Relaxed structures from a DFT study of interstitial Mn in MgAl2O4 (Fd-3m)

They can include metastable forms and reference structures, such as a clean host or a free molecule. Learned potentials proposed many of the starting structures, and made any amorphous part.

A periodic cell (Al24Mg12MnO48, charge -2, atomic moments summing to 4 μB), relaxed in r2SCAN with forces of up to 0.19 eV/Å left:
85
Lattice="-8.0847 -4.0424 4.0424 -4.0424 4.0424 8.0847 -4.0424 8.0847 -4.0424" pbc="T T T"
Al -6.03 8.039 -2.091
O -5.903 6.116 -2.021
Al -4.013 6.066 -2.037
O -6.021 7.807 -0.231
O -7.861 5.876 -0.056
Al -6.019 5.983 -0.105
O -4.125 6.156 -0.144
Al -1.969 2.021 -0.008
O -9.967 4.027 -0.029
Al -8.048 4.032 -0.033
O -6.098 4.091 0.018
O -3.903 1.926 0.069
Mg -6.627 9.259 0.869
Mg -7.074 1.044 1.04
Mn -9.006 8.119 1.146
Mg -10.981 5.245 1.187
O -7.83 4.077 1.842
O -6.072 5.856 1.816
O -3.904 0.12 1.852
O -2.101 1.893 1.878
Al -5.957 4.017 1.927
Al -10.066 0.02 2.046
O -10.188 1.962 1.95
Al -3.982 2.016 2.002
Al -7.97 5.996 1.97
O -8.199 -0.101 2.105
O -5.873 2.161 2.071
O -12.225 3.92 2.101
O -4.064 3.918 2.101
O -7.525 7.981 2.245
Al -10.724 8.059 2.655
O -11.146 6.348 2.784
Mg -4.988 -1.07 2.905
Mg -9.12 3.189 2.972
Mg -5.147 7.052 3.028
O -6.238 0.218 3.805
O -8.146 -1.878 3.934
O -9.99 -0.11 3.892
O -4.085 2.126 3.926
O -5.882 3.96 3.859
O -8.041 6.091 3.938
Al -8.091 0.06 3.971
O -8.003 2.039 4.045
Al -6.102 2.105 3.969
Al -12.216 4.035 4.032
Al -3.994 4.049 4.024
Al -9.906 6.017 4.053
Al -7.901 8.081 4.056
O -10.301 4.185 4.167
O -9.706 7.897 4.191
O -7.932 9.994 4.183
O -6.048 8.234 4.26
O -12.772 5.731 4.427
Mg -11.07 1.019 5.024
Mg -11.159 9.067 5.013
Mg -6.964 4.976 5.086
O -8.236 0.293 5.779
O -6.265 2.107 5.867
O -3.938 4.176 5.949
O -10.318 5.95 5.895
Al -8.15 2.138 5.985
O -12.056 4.091 6.023
O -7.868 8.19 5.986
O -8.273 4.023 6.139
Al -10.205 4.064 6.087
Al -12.236 6.04 6.107
O -10.044 2.203 6.16
O -5.914 6.16 6.178
O -12.265 7.96 6.172
O -14.137 6.29 6.37
Mg -9.067 7.037 6.959
Mg -9.02 -1.051 7.086
Mg -5.006 2.995 7.065
O -8.248 2.245 7.972
O -10.029 3.991 7.977
O -12.227 6.19 7.991
Al -10.122 2.043 8.062
Al -8.097 4.089 8.053
O -6.157 4.154 8.139
O -10.213 0.128 8.187
O -12.027 1.921 8.18
Al -14.139 6.141 8.171
O -10.228 1.917 9.965
Al -12.117 2.031 10.107
Al -10.12 0.034 10.153

A periodic cell (Al24Mg12MnO48, atomic moments summing to 2.9 μB), relaxed in r2SCAN with forces of up to 0.17 eV/Å left:
85
Lattice="-8.0847 -4.0424 4.0424 -4.0424 4.0424 8.0847 -4.0424 8.0847 -4.0424" pbc="T T T"
Al -6.047 8.017 -2.069
Al -2.023 4.038 -1.998
Al -4.03 6.04 -2.033
O -5.943 6.14 -1.937
O -5.91 7.936 -0.171
O -9.99 3.931 -0.102
O -4.141 6.15 -0.144
Al -2.008 1.986 -0.021
Al -8.071 4.029 -0.013
Al -6.059 6.035 -0.018
O -3.906 1.891 0.101
O -6.164 4.098 0.059
O -7.953 5.897 0.107
Mg -6.24 9.779 0.299
Mg -7.11 0.985 1.009
Mg -11.108 5.05 0.995
Mn -8.189 8.869 1.213
O -3.923 0.086 1.865
O -10.223 1.911 1.938
O -7.963 4.123 1.895
O -6.065 5.817 1.852
O -2.127 1.88 2.003
Al -4.069 1.993 1.977
Al -6.036 4.003 1.956
Al -8.016 5.993 2.044
O -8.219 -0.126 2.125
O -5.964 2.122 2.086
O -12.219 3.916 2.099
O -4.126 3.886 2.102
O -9.992 6.198 2.119
O -7.573 7.685 2.391
Mg -9.152 3.089 2.993
Mg -5.18 7.117 2.965
Mg -5.011 -0.97 3.098
O -8.203 -1.904 3.95
O -4.164 2.162 3.878
O -5.966 3.942 3.88
O -9.996 7.97 3.893
O -10.013 -0.137 3.953
Al -8.128 0.032 3.977
O -6.293 0.178 4.019
Al -6.196 2.075 3.974
Al -12.12 3.99 4.01
Al -4.084 4.08 4.012
Al -10.099 6.064 4.029
O -8.241 6.072 4.01
O -8.075 1.961 4.092
O -10.271 4.18 4.132
O -12.174 5.972 4.118
Al -8.02 8.031 4.088
O -7.956 9.963 4.188
O -6.085 8.206 4.267
Mg -11.148 1.007 5.038
Mg -11.12 9.098 5.03
Mg -7.056 5.009 5.076
O -7.993 0.198 5.867
O -6.317 2.068 5.871
O -12.046 4.163 5.932
O -3.93 4.185 5.933
O -10.27 5.97 5.922
Al -6.188 0.017 6.045
Al -8.151 2.095 6.007
O -7.97 8.162 5.971
Al -10.159 4.058 6.061
Al -12.124 6.082 6.095
Al -14.144 8.114 6.096
O -10.037 2.135 6.161
O -8.267 3.971 6.17
O -14.002 6.214 6.185
O -5.952 6.152 6.18
O -12.233 7.99 6.16
Mg -9.03 -0.868 6.911
Mg -4.995 2.938 7.005
Mg -9.089 7.026 7.047
O -8.227 2.113 7.939
O -10.017 3.943 7.964
O -12.23 6.177 7.978
Al -10.13 2.043 8.078
Al -8.091 4.023 8.066
Al -14.147 6.043 8.091
O -10.227 0.014 8.178
O -12.026 1.922 8.156
O -6.149 4.125 8.169
O -10.203 1.923 9.982
Al -12.133 2.027 10.094

A periodic cell (Al24Mg12MnO48, charge +2, atomic moments summing to 4.8 μB), relaxed in r2SCAN with forces of up to 0.10 eV/Å left:
85
Lattice="-8.0847 -4.0424 4.0424 -4.0424 4.0424 8.0847 -4.0424 8.0847 -4.0424" pbc="T T T"
Al -4.032 6.066 -2.027
O -5.953 6.193 -1.918
O -9.989 3.962 -0.099
O -4.146 6.19 -0.126
O -5.953 7.987 -0.074
Al -2.036 2.009 -0.025
Al -8.092 4.063 -0.007
Al -6.036 6.045 -0.036
O -3.96 1.891 0.088
O -6.181 4.198 0.113
O -7.977 6.035 0.107
Mg -7.082 1.009 1.003
Mg -11.123 5.065 1.011
O -10.2 1.891 1.898
O -2.168 1.899 1.884
Al -4.081 2.1 1.941
O -7.974 4.198 1.905
O -6.18 6.094 1.906
Mg -6.183 8.384 1.905
Al -2.001 0.005 1.962
O -3.962 0.104 1.977
Al -6.073 4.07 2.013
Al -8.121 6.045 2.049
O -8.188 -0.144 2.108
O -5.991 2.168 2.095
O -12.241 3.948 2.13
O -4.182 3.992 2.093
O -10.003 6.194 2.134
O -8.162 7.988 2.133
Mg -5.18 -1.171 2.907
Mg -9.098 3.043 3.017
Mg -4.91 6.89 3.176
O -8.199 -1.922 3.923
O -10.005 -0.129 3.911
O -4.236 2.229 3.851
O -5.993 3.991 3.904
O -8.212 6.189 3.939
O -9.999 7.99 3.93
Al -8.108 -0.016 4.021
Al -6.146 2.099 4.005
Al -12.089 4.05 4.013
O -6.157 8.186 4.026
O -6.108 0.105 4.124
O -7.999 1.891 4.125
Al -4.036 4.025 4.051
Al -10.114 6.066 4.055
Al -8.117 8.092 4.084
Mn -3.876 0.404 4.208
O -10.224 4.143 4.172
O -12.006 5.95 4.164
O -7.964 9.991 4.166
Mg -11.101 1.012 5.017
Mg -11.119 9.107 5.047
Mg -7.112 5.053 5.069
O -7.992 0.089 5.926
O -6.201 1.899 5.918
O -7.956 8.186 5.947
Al -8.108 2.009 6.05
O -12.145 4.143 5.972
O -3.954 4.098 5.96
O -10.229 5.935 5.972
Al -14.177 8.026 6.037
Al -6.123 0.006 6.085
Al -10.113 4.029 6.078
Al -12.094 6.125 6.08
O -5.957 6.166 6.148
O -10.021 2.125 6.172
O -8.219 3.912 6.166
O -14.007 6.187 6.205
O -12.227 8.004 6.182
Mg -9.113 -1.058 7.065
Mg -5.063 2.984 7.058
Mg -9.11 7.085 7.073
O -8.206 2.12 7.971
O -10.02 3.897 7.981
O -12.223 6.205 7.99
Al -10.091 1.955 8.074
Al -8.107 4.027 8.063
Al -14.133 6.126 8.117
O -10.211 0.055 8.175
O -6.201 4.132 8.179
O -11.961 1.817 8.251
O -10.258 1.809 9.956
Al -12.141 1.956 10.122
Al -14.135 4.027 10.101

A periodic cell (Al24Mg12MnO48, charge +4, atomic moments summing to 2.9 μB), relaxed in r2SCAN with forces of up to 0.17 eV/Å left:
85
Lattice="-8.0847 -4.0424 4.0424 -4.0424 4.0424 8.0847 -4.0424 8.0847 -4.0424" pbc="T T T"
Al -4.046 6.107 -2.014
O -6.017 6.211 -1.932
O -9.96 3.946 -0.097
O -4.183 6.247 -0.108
O -6.172 7.996 -0.117
Al -2.075 2.069 0.022
Al -8.072 3.959 0.016
Al -6.015 6.063 0.021
O -4.009 1.899 0.147
O -6.207 4.205 0.096
O -7.984 6.179 0.074
Mg -7.049 0.983 1.043
Mg -11.089 5.086 0.995
Mg -7.665 9.928 1.838
O -2.195 1.939 1.925
O -10.251 1.95 1.9
O -7.979 4.175 1.877
O -6.188 5.955 1.901
O -8.158 8.017 1.911
Al -10.124 0.028 2.045
Al -1.997 0.07 2.028
Al -4.072 2.081 1.998
Al -6.071 4.055 2.024
Al -10.146 8.04 2.02
O -3.986 0.093 2.135
O -5.955 2.155 2.147
O -12.273 3.973 2.144
Al -8.071 6.03 2.05
O -9.948 6.17 2.123
Mg -4.478 -1.818 2.21
O -8.225 -0.077 2.165
O -4.164 3.935 2.171
Mg -9.078 3.019 3.022
Mg -5.094 7.129 3.003
O -9.878 7.944 3.85
O -8.239 -1.914 3.946
O -10.054 -0.087 3.948
O -8.134 6.21 3.901
Al -8.165 -0.018 4.043
Mn -4.052 0.013 4.044
O -4.16 1.931 3.973
Al -6.129 2.047 4.026
O -5.936 3.906 3.952
Al -12.062 4.086 4.047
Al -4.071 4.152 4.032
Al -10.068 6.041 4.027
O -7.983 10.004 3.995
O -10.174 4.155 4.142
O -11.988 5.981 4.145
Al -8.04 8.068 4.13
O -5.974 0.114 4.165
O -7.96 1.863 4.156
O -6.185 8.225 4.169
Mg -10.942 8.98 4.943
Mg -7.064 5.06 5.046
Mg -11.149 1.049 5.069
O -7.954 0.094 5.946
O -3.959 3.965 5.934
O -12.001 4.144 5.925
O -10.2 5.976 5.93
O -6.125 1.899 5.98
Al -10.103 4.04 6.046
Al -12.106 6.026 6.048
O -8.015 8.256 5.97
Al -8.096 2.002 6.062
O -9.976 2.118 6.19
O -8.169 3.896 6.163
O -13.94 6.236 6.197
O -5.984 6.177 6.203
O -12.226 8.187 6.198
Mg -9.138 -1.019 7.096
Mg -9.12 7.091 7.087
Mg -5.243 3.172 7.19
O -10.001 3.927 7.963
Al -8.145 4.084 8.003
O -12.181 6.167 7.96
Al -10.189 2.026 8.056
O -8.203 2.148 8.138
Al -14.081 6.084 8.12
O -10.267 0.121 8.186
O -12.089 1.944 8.215
O -6.307 4.208 8.283
O -10.329 1.875 9.978
Al -10.114 0.013 10.108
Al -12.163 2.085 10.127

A periodic cell (Al24Mg12MnO48, charge +4, atomic moments summing to 2.9 μB), relaxed in r2SCAN with forces of up to 0.17 eV/Å left:
85
Lattice="-8.0847 -4.0424 4.0424 -4.0424 4.0424 8.0847 -4.0424 8.0847 -4.0424" pbc="T T T"
Al -4.111 6.139 -2.082
O -6.003 6.227 -1.92
O -10.089 3.945 -0.116
O -4.222 6.03 -0.125
O -5.973 7.986 -0.108
Al -2.013 2.04 -0.012
Al -8.209 4.028 -0.03
Mn -4.161 4.163 -0.018
Al -6.175 6.135 -0.015
O -3.972 2.177 0.081
O -6.018 4.192 0.097
O -8.018 5.911 0.066
Mg -7.095 1.073 0.974
Mg -11.175 5.084 1.002
Mg -7.11 9.112 1.001
O -3.952 0.185 1.884
O -10.306 1.922 1.879
O -2.166 2.051 1.891
O -4.159 4.003 1.892
O -8.01 4.138 1.871
O -6.264 5.954 1.911
Al -2.046 0.039 2.029
Al -4.091 2.024 2.031
Al -6.147 4.054 2.011
Al -8.149 6.052 1.976
O -8.255 -0.055 2.139
O -5.958 2.159 2.113
O -10.036 6.175 2.137
O -8.238 7.948 2.087
O -12.279 3.955 2.157
Mg -5.068 -1 2.999
Mg -9.171 3.014 3.015
Mg -5.118 7.07 3.015
O -5.882 3.929 3.842
O -8.254 -1.823 3.913
O -10.238 -0.034 3.932
O -4.138 2.198 3.89
O -10.05 7.975 3.897
Al -8.152 8.112 3.92
Al -8.022 0.063 3.997
Al -6.061 2.027 4.013
Al -10.187 6.04 4.029
O -7.974 1.961 4.14
Al -12.146 4.033 4.083
O -10.26 4.131 4.15
Al -4.059 4.079 4.116
O -8.253 6.203 4.084
O -6.179 0.123 4.152
O -12.039 5.901 4.194
O -6.284 8.191 4.157
O -8.067 9.965 4.153
Mg -6.938 4.987 4.91
Mg -11.125 9.078 5.08
Mg -10.337 0.466 5.823
O -8.15 0.147 5.906
O -6.201 1.937 5.931
O -10.311 5.927 5.944
O -12.081 4.128 5.966
O -3.97 4.186 5.961
Al -6.102 0.013 6.053
Al -8.067 2.12 6.055
Al -10.205 4.043 6.06
Al -12.17 6.059 6.086
O -9.944 2.241 6.201
O -8.179 4.134 6.197
O -14.103 6.205 6.156
O -6.077 6.23 6.169
O -12.303 7.983 6.162
O -8.059 8.204 6.16
Mg -8.521 6.281 6.27
Mg -5.105 3.057 7.089
Mg -9.016 -1.108 7.186
O -10.272 0.166 8.01
O -8.172 2.159 7.967
O -9.988 3.979 7.998
O -12.313 6.193 7.973
Al -10.118 2.105 8.108
Al -8.107 3.989 8.11
Al -14.217 6.08 8.062
O -12.063 1.939 8.199
O -6.225 4.24 8.196
O -10.245 1.919 9.975
Al -10.144 0.02 10.126
Al -12.15 2.067 10.089
Al -14.15 4.11 10.054

A periodic cell (Al24Mg12MnO48, charge +3, atomic moments summing to 3.9 μB), relaxed in r2SCAN with forces of up to 0.22 eV/Å left:
85
Lattice="-8.0847 -4.0424 4.0424 -4.0424 4.0424 8.0847 -4.0424 8.0847 -4.0424" pbc="T T T"
Al -4.051 5.99 -1.968
Al -6.046 7.945 -1.991
O -5.928 6.07 -1.884
O -9.966 3.839 -0.073
O -4.128 6.066 -0.069
O -5.907 7.829 -0.098
Al -6.052 5.98 0.048
Al -2.033 1.994 0.117
Al -8.062 3.974 0.051
O -7.964 5.88 0.145
O -3.932 1.888 0.193
O -6.163 4.078 0.177
Mg -6.28 9.602 0.286
Mg -11.138 4.944 1.004
Mg -7.064 0.96 1.075
O -10.252 1.833 1.921
O -3.951 0.069 1.995
Al -4.072 1.957 2.047
O -7.973 4.085 1.966
O -6.186 5.888 1.975
Al -8.099 6.003 1.998
Al -10.164 8.009 2.029
O -2.152 1.866 2.146
Al -6.079 4.001 2.071
O -10.029 6.137 2.103
Mn -8.09 9.974 2.15
O -8.233 -0.163 2.163
O -5.936 2.088 2.221
O -12.218 3.833 2.158
O -4.156 3.849 2.233
O -8.25 8.074 2.155
Mg -9.143 2.977 3.034
Mg -5.045 -1.057 3.12
Mg -5.048 7.032 3.051
O -8.264 6.18 3.854
O -10.066 7.908 3.927
O -8.217 -1.951 3.986
O -10.023 -0.189 3.963
Al -10.155 6.015 4.026
O -7.949 9.897 4.039
Al -8.106 -0.024 4.054
Al -6.138 1.961 4.056
Al -12.088 3.904 4.072
O -5.951 3.879 4.085
Al -4.04 4.031 4.071
Al -8.124 7.998 4.096
O -6.204 0.087 4.173
O -8.009 1.895 4.177
O -4.138 2.071 4.176
O -10.21 4.121 4.176
O -12.142 5.877 4.18
O -6.184 8.092 4.204
Mg -7.211 5.125 4.927
Mg -11.124 0.935 5.116
Mg -11.109 9.054 5.078
O -7.968 0.135 5.932
O -10.196 5.905 5.947
O -6.172 1.907 5.988
O -3.94 3.924 6.03
O -11.994 4.096 5.985
O -7.993 8.12 5.958
Al -8.129 1.991 6.092
Al -10.109 4.006 6.098
Al -12.071 5.998 6.123
Al -6.09 8.017 6.093
Al -14.073 8.06 6.146
O -10 2.098 6.219
O -8.073 3.903 6.231
O -5.948 5.952 6.226
O -14.043 6.104 6.19
O -12.209 7.9 6.211
Mg -5.857 3.783 6.516
Mg -8.976 -0.915 7.039
Mg -9.107 7.024 7.118
O -8.216 2.084 8.018
O -9.99 3.903 8.01
O -12.213 6.092 8.007
Al -10.103 1.987 8.137
Al -14.082 5.97 8.148
Al -8.124 4.003 8.199
O -10.213 -0.014 8.264
O -12.01 1.839 8.279
O -6.207 4.155 8.318
O -10.238 1.837 10.063
Al -12.109 2.028 10.172

A periodic cell (Al24Mg12MnO48, charge +3, atomic moments summing to 3.8 μB), relaxed in r2SCAN with forces of up to 0.12 eV/Å left:
85
Lattice="-8.0847 -4.0424 4.0424 -4.0424 4.0424 8.0847 -4.0424 8.0847 -4.0424" pbc="T T T"
Al -6.029 8.033 -2.056
Al -3.996 6.035 -2.047
O -5.914 6.172 -1.925
O -9.882 3.834 -0.218
O -4.112 6.168 -0.132
O -5.909 8.054 -0.132
Al -1.993 2.073 -0.042
Al -8.004 4.023 -0.036
Al -6.013 6.042 -0.026
O -3.851 1.977 0.142
O -6.129 4.145 0.103
O -7.945 5.965 0.107
Mg -10.969 4.807 0.84
Mg -7.015 1.032 1.016
Mg -7.166 8.901 1.122
O -3.848 0.192 1.922
O -10.173 1.92 1.875
O -7.952 4.167 1.883
O -6.108 5.977 1.886
Al -10.053 0.02 2.008
O -1.939 1.979 1.977
Al -4.05 2.07 2.005
Al -6.001 4.062 2.008
Al -7.967 6.026 2.008
O -8.125 -0.096 2.147
O -12.188 3.951 2.097
O -4.096 3.955 2.136
O -10.262 6.194 2.108
O -5.901 2.159 2.156
O -8.251 7.859 2.152
Mg -4.993 -0.947 3.026
Mg -9.066 3.052 3.02
Mg -4.975 7.104 2.995
O -9.926 -0.075 3.916
O -3.945 2.168 3.94
O -5.873 3.966 3.93
O -8.189 6.128 3.879
O -9.968 7.968 3.92
Al -8.029 0.137 3.996
Al -6.018 2.085 4.05
Al -12.059 3.978 4.039
Al -4.008 4.151 4.042
O -12.05 5.976 4.013
O -7.915 1.995 4.144
O -10.194 4.192 4.115
Al -10.046 6.075 4.059
Al -8.067 8.062 4.052
O -6.148 8.179 4.107
O -7.925 9.99 4.104
O -8.131 -1.857 4.15
O -6.101 0.186 4.156
Mg -7.006 5.087 5.042
Mg -11.099 9.098 5.009
Mg -11.035 1.023 5.07
O -7.916 0.227 5.926
O -6.095 1.974 5.944
O -11.977 4.199 5.901
O -10.197 5.989 5.914
O -7.921 8.18 5.928
O -3.87 4.234 5.989
O -13.991 6.155 5.989
Al -6.025 0.107 6.067
Al -8.043 2.111 6.064
Al -10.053 4.079 6.051
Al -12.06 6.072 6.094
O -12.177 7.962 6.141
Mn -8.154 -1.68 6.17
O -9.942 2.202 6.158
O -8.142 4.009 6.171
O -5.855 6.194 6.184
Mg -5.006 3.089 7.072
Mg -9.049 7.082 7.062
O -12.197 6.134 7.942
Mg -9.944 -1.647 7.965
O -8.131 2.205 7.97
O -9.933 3.993 7.965
Al -14.096 6.014 8.047
Al -10.031 2.075 8.061
Al -8.032 4.093 8.076
O -10.181 0.2 8.212
O -11.956 1.981 8.179
O -6.106 4.223 8.209
O -10.164 1.974 10.02
Al -12.055 2.08 10.042
Al -10.036 0.087 10.087

A periodic cell (Al24Mg12MnO48, atomic moments summing to 2.9 μB), relaxed in r2SCAN with forces of up to 0.15 eV/Å left:
85
Lattice="-8.0847 -4.0424 4.0424 -4.0424 4.0424 8.0847 -4.0424 8.0847 -4.0424" pbc="T T T"
Al -2.041 4.054 -2.017
Al -4.015 6.146 -1.929
Al -6.064 8.106 -1.926
O -5.936 6.211 -1.812
O -9.817 4.032 -0.138
Al -7.996 4.052 -0.019
O -4.143 6.182 -0.022
O -5.999 7.99 0.026
Al -2.041 2.047 0.083
O -7.921 5.926 0.119
Al -6.05 6.088 0.071
O -3.955 1.938 0.165
O -6.12 4.16 0.164
Mg -11.241 4.812 0.909
Mg -7.051 1.007 1.047
Mg -7.131 9.152 1.161
O -3.94 0.125 1.972
O -10.14 1.866 2.009
O -2.153 1.946 1.972
O -7.939 4.126 1.95
O -6.186 5.937 1.991
Al -8.15 5.996 1.967
O -8.3 7.839 2.01
Al -10.187 7.907 1.966
O -8.223 -0.132 2.121
Al -4.043 2.032 2.074
Al -6.053 4.053 2.06
O -10.087 6.025 2.064
O -5.96 2.152 2.183
O -4.162 3.954 2.194
O -12.287 4.033 2.333
Mg -5.017 -1.041 3.087
Mg -9.079 3.035 3.07
Mg -5.058 7.096 3.062
Mn -8.859 10.021 3.278
O -8.222 -1.923 3.929
O -10.031 -0.133 3.928
O -8.297 6.15 3.857
O -10.139 7.833 3.855
Al -8.116 -0.019 4.037
Al -6.063 1.974 4.048
O -4.157 2.139 3.959
Al -10.187 5.991 3.998
Al -8.127 7.956 4.029
O -6.218 0.076 4.128
O -5.947 3.928 4.097
Al -3.986 4.052 4.069
O -7.977 1.892 4.174
Al -12.172 4.051 4.154
O -10.2 4.123 4.212
O -12.034 5.924 4.228
O -6.22 8.215 4.162
O -7.693 10.7 4.457
Mg -7.225 5.148 4.926
Mg -10.988 9.151 5.016
Mg -11.103 1.007 5.101
O -8.024 0.074 5.934
O -6.208 1.87 5.94
O -7.993 8.217 5.932
O -11.988 4.157 6.03
O -3.894 4.21 5.953
O -10.159 5.936 5.967
Al -8.101 1.97 6.088
Al -10.092 4.053 6.099
Al -12.077 6.087 6.099
Al -14.075 8.107 6.083
O -9.967 2.153 6.192
O -8.053 3.925 6.205
O -5.984 6.053 6.17
O -13.959 6.212 6.215
O -12.123 7.99 6.153
Mg -5.767 3.88 6.391
Mg -9.065 -1.042 7.135
Mg -9.09 7.095 7.095
O -8.19 2.138 7.993
O -9.958 3.952 7.99
O -12.173 6.183 8.006
Al -10.077 2.03 8.109
Al -14.079 6.146 8.136
O -10.18 0.124 8.21
O -11.987 1.94 8.197
Al -8.085 4.05 8.168
O -6.202 4.211 8.26
O -10.18 1.946 10
Al -12.071 2.047 10.11

A periodic cell (Al24Mg12MnO48, charge -2, atomic moments summing to 2.7 μB), relaxed in r2SCAN with forces of up to 0.16 eV/Å left:
85
Lattice="-8.0847 -4.0424 4.0424 -4.0424 4.0424 8.0847 -4.0424 8.0847 -4.0424" pbc="T T T"
Al -5.925 8.116 -2.075
Al -3.979 6.09 -2.015
O -5.87 6.216 -1.927
Mn -8.956 5.395 -0.474
O -5.776 8.077 -0.181
O -4.093 6.204 -0.12
Al -1.987 2.051 -0.015
Al -6.074 6.193 -0.049
O -3.892 1.937 0.108
O -6.05 4.24 0.076
O -7.863 6.809 0.107
Al -7.809 3.671 0.234
Mg -7.176 8.834 0.92
Mg -10.993 5.126 1.003
Mg -7.095 1.135 1.091
O -3.706 0.083 1.814
O -7.376 3.026 1.808
O -10.162 1.95 1.879
O -2.063 1.963 1.893
O -6.181 6.009 1.882
Al -8.304 6.132 1.916
Al -10.075 0.045 2.027
Al -6.03 4.193 2.032
Al -3.941 1.971 2.05
O -12.125 3.949 2.079
O -4.197 3.889 2.108
O -8.182 -0.082 2.159
O -5.658 1.495 2.333
O -10.198 6.344 2.297
O -8.302 8.039 2.278
Mg -5.239 -0.427 2.82
Mg -8.965 3.178 2.936
Mg -5.068 7.128 3.027
O -8.196 -1.874 3.942
O -9.999 -0.079 3.943
O -5.949 3.913 3.893
O -4.074 2.162 4.001
Al -12.03 4.044 4.005
Al -4.058 4.049 4.024
Al -8.113 0.042 4.112
Al -6.062 1.992 4.081
O -12 5.916 4.148
Al -10.121 6.12 4.118
O -8.26 6.252 4.083
O -10.059 8.066 4.085
Al -8.135 8.1 4.115
O -8.001 1.958 4.201
O -10.159 4.171 4.182
O -6.196 8.183 4.172
O -7.995 9.972 4.182
O -6.267 0.125 4.343
Mg -7.073 5.072 5.029
Mg -11.112 1.033 5.067
Mg -11.221 9.171 5.204
O -11.999 4.116 5.925
O -3.977 4.192 5.886
O -12.409 7.827 5.916
O -8.068 0.204 6.035
O -6.202 1.992 6.003
Al -12.218 5.995 5.981
O -10.257 5.974 6.012
O -7.924 8.238 6.01
Al -8.115 2.077 6.079
Al -10.112 4.08 6.09
O -14.155 6.009 6.074
Al -6.154 0.09 6.211
O -10.021 2.181 6.199
O -8.194 3.983 6.191
O -5.945 6.206 6.161
Mg -9.039 7.082 7.046
Mg -9.065 -1.009 7.137
Mg -4.98 3.038 7.079
O -12.32 6.024 7.821
O -14.316 7.862 7.774
O -8.207 2.181 7.982
O -9.994 3.991 8.008
Al -14.216 6.022 8.011
O -10.275 0.148 8.131
Al -10.117 2.076 8.091
Al -8.027 4.072 8.07
O -6.084 4.206 8.13
O -12.042 1.942 8.174
Al -10.205 -0.193 9.972
O -10.224 2.01 9.981
Al -12.121 2.057 10.115

A periodic cell (Al24Mg12MnO48, charge -2, atomic moments summing to 1.2 μB), relaxed in r2SCAN with forces of up to 0.30 eV/Å left:
85
Lattice="-8.0847 -4.0424 4.0424 -4.0424 4.0424 8.0847 -4.0424 8.0847 -4.0424" pbc="T T T"
Al -5.925 8.112 -2.061
Al -4.001 6.06 -2.008
O -5.871 6.206 -1.95
Mn -8.879 5.404 -0.5
O -5.786 8.031 -0.183
Al -6.31 6.108 -0.109
O -4.076 6.171 -0.135
Al -1.962 2.045 -0.009
O -3.842 1.937 0.103
O -7.965 7.042 0.096
O -5.939 4.007 0.194
Al -7.765 3.755 0.281
Mg -7.175 8.842 0.897
Mg -10.975 5.103 0.98
Mg -7.113 1.155 1.075
O -3.731 0.138 1.813
Al -8.295 6.235 1.778
O -10.182 1.902 1.869
O -2.04 1.967 1.901
O -6.289 5.935 1.856
Al -10.077 0.016 2.008
Al -3.92 2.006 2.047
O -7.573 3.296 1.974
Al -5.967 4.092 2.049
O -12.118 3.935 2.074
O -8.171 -0.067 2.16
O -4.125 3.92 2.156
O -5.709 1.703 2.276
O -10.172 6.331 2.255
O -8.309 8.088 2.283
Mg -5.253 -0.408 2.805
Mg -9.097 3.008 3.043
Mg -5.102 7.071 2.973
O -8.173 -1.868 3.94
O -9.983 -0.08 3.937
O -5.923 3.929 3.921
O -8.239 6.166 3.931
O -4.081 2.164 3.998
Al -12.06 4.002 4.009
Al -4.036 4.058 4.041
Al -8.109 0.042 4.12
Al -6.056 2.027 4.102
O -12 5.893 4.146
Al -10.125 6.098 4.082
O -10.053 8.029 4.083
Al -8.127 8.075 4.095
O -6.181 8.157 4.149
O -8.008 1.948 4.241
O -10.168 4.159 4.165
O -7.989 9.954 4.188
O -6.277 0.175 4.314
Mg -7.067 5.075 5.023
Mg -11.106 1.028 5.064
Mg -11.22 9.156 5.213
O -12.001 4.109 5.939
O -3.967 4.198 5.893
O -12.416 7.834 5.909
O -6.202 2.002 6.019
Al -12.205 6.006 5.992
O -10.238 5.955 5.977
O -7.928 8.176 5.973
O -8.05 0.195 6.051
Al -8.108 2.077 6.106
Al -10.115 4.076 6.091
O -14.135 6.002 6.081
Al -6.149 0.099 6.207
O -10.013 2.184 6.208
O -8.192 3.994 6.191
O -5.928 6.199 6.157
Mg -9.011 7.017 7.031
Mg -4.961 3.035 7.092
Mg -9.059 -1.006 7.16
O -14.323 7.856 7.771
O -12.29 6.088 7.858
O -8.198 2.191 7.993
O -9.985 4.006 8.019
Al -14.208 6.02 8.007
Al -10.109 2.085 8.107
Al -8.012 4.084 8.073
O -6.069 4.2 8.145
O -10.261 0.161 8.153
O -12.032 1.958 8.18
Al -10.195 -0.179 9.996
O -10.21 2.022 10.001
Al -12.104 2.062 10.114
